DFT results

[r2SCAN] MoN2 (space group P-6m2): compression modulus = 349 GPa [observed: MoN2 (3-layer polytype, R3m): bulk modulus 77 GPa (powder, 300 K, synchrotron XRD in diamond-anvil cell)]
[r²SCAN+rVV10] ZnBeTe₂ (space group I-42d, tetragonal): compression modulus = 56 GPa
[r2SCAN] CaPtGe (space group Pnma, orthorhombic): compression modulus = 100 GPa
[r2SCAN] Sc₄Bi₃Se (space group R-3m, rhombohedral): compression modulus = 68 GPa
[r2SCAN] Sc₂OSe₂ (space group C2/m, monoclinic): compression modulus = 67 GPa
[r²SCAN+rVV10] LiCa₂CuN₂ (space group P4₂/mnm, tetragonal): compression modulus = 84 GPa
[r²SCAN+U] BiCoTeO₆ (space group P-31c, trigonal): compression modulus = 160 GPa
[r2SCAN] V₅ZnGa₄ (space group P4/mmm, tetragonal): compression modulus = 120 GPa
[r²SCAN+rVV10] CdGaSbTe (space group Pca2₁, orthorhombic): compression modulus = 48 GPa
[r²SCAN+rVV10] AgPN2 (space group I-42d): compression modulus = 204 GPa
[r2SCAN] BaGeSi₃O₉ (space group P-6c2, hexagonal): compression modulus = 136 GPa
[r²SCAN+U] Na4Fe(P3O9)2·4H2O (space group P-1): compression modulus = 40 GPa
[r2SCAN] LaAgO₃ (space group Pnma, orthorhombic): compression modulus = 107 GPa
[r2SCAN] SmIrSb (space group Pnma, orthorhombic): compression modulus = 131 GPa
[r2SCAN] CaSb₂Te₄ (space group R-3m, rhombohedral): compression modulus = 23 GPa
[r²SCAN+rVV10] BiNiSe (space group P2₁3, cubic): compression modulus = 95 GPa
[r2SCAN] TmNiSi₂ (space group Cmcm, orthorhombic): compression modulus = 138 GPa
[r2SCAN] BaRh₆B₄ (space group P6/mmm, hexagonal): compression modulus = 188 GPa
[r²SCAN+rVV10] In₅Se₈ (space group P-42m, tetragonal): compression modulus = 25 GPa
[r2SCAN] Fe₄AlGe (space group F-43m, cubic): compression modulus = 116 GPa
[r2SCAN] ErCu2Ga2 (space group P4/nmm): compression modulus = 108 GPa
[r²SCAN+rVV10] CrO(PO₄) (space group P4/n, tetragonal): compression modulus = 55 GPa
[r2SCAN] Co23B6 (space group Fm-3m): compression modulus = 232 GPa
[r²SCAN+rVV10] Sc₂NiS (space group Cmcm, orthorhombic): compression modulus = 107 GPa
[r2SCAN] ordered Sr₀.₇₅Ca₀.₂₅O (space group Cmmm, orthorhombic): compression modulus = 98 GPa
[r2SCAN] TiCrC₂ (space group P6₃/mmc, hexagonal): compression modulus = 258 GPa
[r2SCAN] KAl₂Ge₂ (space group I4/mmm, tetragonal): compression modulus = 31 GPa
[r2SCAN] Co₃Ir (space group Pm-3m, cubic): compression modulus = 226 GPa
[r²SCAN+rVV10] CdCN₂ (space group R-3m, rhombohedral): compression modulus = 103 GPa
[r2SCAN] Cd₃TeO₆ (space group P2₁/c, monoclinic): compression modulus = 145 GPa
[r²SCAN+rVV10] BiClF₂ (space group Cmcm, orthorhombic): compression modulus = 71 GPa
[r2SCAN] NaCaPt₄ (space group F-43m, cubic): compression modulus = 145 GPa